Compound & Symmetry & System & Method & Remark & Result & observed \\
\hline
ZrTiO4 & R-3m & - & PBEsol & - & wavenumber of the lowest-lying optical phonon at the Brillouin zone centre (negative if imaginary) -181.3 cm^-1; ⟨ε$_∞$⟩ 7.888; isotropically averaged refractive index n(λ → ∞) 2.808 & ZrTiO4 (Pbcn): refractive index 2.2 (film, at 500 nm) \\
tetragonal Sn$_2$InTaO$_6$ & P4/mmm & - & PBE & - & wavenumber of the lowest-lying optical phonon at the Brillouin zone centre (negative if imaginary) -213.6 cm^-1 & - \\
cubic Ca$_6$BiPbN$_2$ & Fm-3m & - & LDA & - & wavenumber of the lowest-lying optical phonon at the Brillouin zone centre (negative if imaginary) 71.84 cm^-1 & - \\
monoclinic Sn$_2$Pb$_3$Si$_3$ & Pm & - & PET-OMat-S (machine-learned potential) & doubtful: it relaxed to a cell whose proportions differ from the given one's by over 8% & wavenumber of the lowest-lying optical phonon at the Brillouin zone centre (negative if imaginary) 15.52 cm^-1 & - \\
wurtzite cuprous hydride & - & - & PBEsol & - & wavenumber of the lowest-lying optical phonon at the Brillouin zone centre (negative if imaginary) 92.42 cm^-1 & - \\
rhombohedral CdHgSSe & R3m & under uniaxial strain of -1.5% in the [0001] direction & Stillinger-Weber (force field) & - & wavenumber of the lowest-lying optical phonon at the Brillouin zone centre (negative if imaginary) 65.01 cm^-1 & - \\
orthorhombic PbSi$_3$C$_4$ & Pmm2 & with the lattice vectors of SnSi$_3$C$_4$ & PBEsol & - & wavenumber of the lowest-lying optical phonon at the Brillouin zone centre (negative if imaginary) 133.1 cm^-1 & - \\
rhombohedral GaAlAsSb & R3m & - & PET-OMAD-S+D3(BJ) (machine-learned potential) & - & wavenumber of the lowest-lying optical phonon at the Brillouin zone centre (negative if imaginary) 53.21 cm^-1 & - \\
monoclinic ordered PbTe$_{0.5}$S$_{2.5}$ & C2/c & - & MACE-MPA-0 (machine-learned potential) & - & wavenumber of the lowest-lying optical phonon at the Brillouin zone centre (negative if imaginary) -246.8 cm^-1 & - \\
orthorhombic Sb$_2$WO$_6$ & Aea2 & - & MACE-MPA-0+D3(BJ) (machine-learned potential) & doubtful: it relaxed to a cell whose proportions differ from the given one's by over 8% & wavenumber of the lowest-lying optical phonon at the Brillouin zone centre (negative if imaginary) -54.60 cm^-1 & - \\
SiGe & I-4m2 & - & GFN1-xTB (tight binding) & - & wavenumber of the lowest-lying optical phonon at the Brillouin zone centre (negative if imaginary) 73.31 cm^-1 & - \\
GeSSe & - & sheet, -1.5% biaxial strain in its plane & MACE-MPA-0 (machine-learned potential) & - & wavenumber of the lowest-lying optical phonon at the Brillouin zone centre (negative if imaginary) 128.0 cm^-1 & - \\
trigonal GaAl$_2$P$_3$ & P3m1 & - & LDA & - & wavenumber of the lowest-lying optical phonon at the Brillouin zone centre (negative if imaginary) 81.27 cm^-1; ⟨ε$_∞$⟩ 9.074 & - \\
B2 PdLi & - & under biaxial strain of +2% in the (001) plane & PET-OMAD-S (machine-learned potential) & - & wavenumber of the lowest-lying optical phonon at the Brillouin zone centre (negative if imaginary) 369.9 cm^-1 & - \\
monoclinic ScInAlN$_3$ & C2/m & - & SevenNet-l3i5 (machine-learned potential) & - & wavenumber of the lowest-lying optical phonon at the Brillouin zone centre (negative if imaginary) -183.4 cm^-1 & - \\
trigonal InY$_2$AlN$_4$ & P3m1 & - & PET-OMat-S (machine-learned potential) & - & wavenumber of the lowest-lying optical phonon at the Brillouin zone centre (negative if imaginary) 56.05 cm^-1 & - \\
Pb2SeTe & P-4m2 & - & PBE & - & wavenumber of the lowest-lying optical phonon at the Brillouin zone centre (negative if imaginary) 14.84 cm^-1 & - \\
rhombohedral HgPbSTe & R3m & - & PET-OMAD-S (machine-learned potential) & - & wavenumber of the lowest-lying optical phonon at the Brillouin zone centre (negative if imaginary) 64.44 cm^-1 & - \\
hexagonal zinc monoselenide & - & under biaxial strain of +2.4% in the (10-10) plane & LDA & - & wavenumber of the lowest-lying optical phonon at the Brillouin zone centre (negative if imaginary) 55.75 cm^-1 & - \\
trigonal Cu$_2$AlGaO$_4$ & P-3m1 & - & PBE & - & wavenumber of the lowest-lying optical phonon at the Brillouin zone centre (negative if imaginary) 60.99 cm^-1; ⟨ε$_∞$⟩ 5.642 & - \\
cotunnite-type strontium dihydride & Pnma & under biaxial strain of -3.6% in the (001) plane & PBE & - & wavenumber of the lowest-lying optical phonon at the Brillouin zone centre (negative if imaginary) 78.23 cm^-1; ⟨ε$_∞$⟩ 4.162; isotropically averaged refractive index n(λ → ∞) 2.040 & - \\
monoclinic ordered Ge$_{0.75}$Sn$_{0.25}$ & P2/m & - & GFN1-xTB (tight binding) & - & wavenumber of the lowest-lying optical phonon at the Brillouin zone centre (negative if imaginary) 29.26 cm^-1 & - \\
hexagonal lithium hydride & P6$_3$/mmc & - & PBEsol & - & wavenumber of the lowest-lying optical phonon at the Brillouin zone centre (negative if imaginary) 355.0 cm^-1 & - \\
trigonal ordered Ga$_{0.5}$Al$_{0.5}$N & P3m1 & - & PBEsol & - & wavenumber of the lowest-lying optical phonon at the Brillouin zone centre (negative if imaginary) 116.2 cm^-1; ⟨ε$_∞$⟩ 5.135; isotropically averaged refractive index n(λ → ∞) 2.266; optical birefringence (extraordinary minus ordinary) 0.037 & Ga0.5Al0.5N (alloy, P63mc): electronic permittivity 4.4 (film, in the basal plane, infrared ellipsometry) \\
In2PAs & P-4m2 & +2.25% biaxial strain in the (001) plane & PET-OMat-S (machine-learned potential) & - & wavenumber of the lowest-lying optical phonon at the Brillouin zone centre (negative if imaginary) 60.25 cm^-1 & - \\
orthorhombic VTa$_2$NbO$_8$ & Cmmm & - & CHGNet 0.3.0 (machine-learned potential) & - & wavenumber of the lowest-lying optical phonon at the Brillouin zone centre (negative if imaginary) 55.15 cm^-1 & - \\
rock-salt zirconium(IV) carbide & - & under uniaxial strain of +4.5% in the [001] direction & PBE & - & wavenumber of the lowest-lying optical phonon at the Brillouin zone centre (negative if imaginary) 297.1 cm^-1 & - \\
Na6CdI8 & Fm-3m & - & PBEsol & - & wavenumber of the lowest-lying optical phonon at the Brillouin zone centre (negative if imaginary) 37.21 cm^-1; ⟨ε$_∞$⟩ 3.653; isotropically averaged refractive index n(λ → ∞) 1.911; optical birefringence (extraordinary minus ordinary) 0.000 & - \\
orthorhombic TiC$_2$O$_6$ & C222 & - & r²SCAN & - & wavenumber of the lowest-lying optical phonon at the Brillouin zone centre (negative if imaginary) -108.2 cm^-1 & - \\
trigonal AgCuAl & P3m1 & - & r²SCAN & - & wavenumber of the lowest-lying optical phonon at the Brillouin zone centre (negative if imaginary) 79.18 cm^-1 & - \\
trigonal Ga$_3$NPAs & P3m1 & - & PET-OMat-S (machine-learned potential) & - & wavenumber of the lowest-lying optical phonon at the Brillouin zone centre (negative if imaginary) 61.69 cm^-1 & - \\
tetragonal La$_2$Ag$_4$CaCd & P4/mmm & - & PBE & - & wavenumber of the lowest-lying optical phonon at the Brillouin zone centre (negative if imaginary) 14.31 cm^-1 & - \\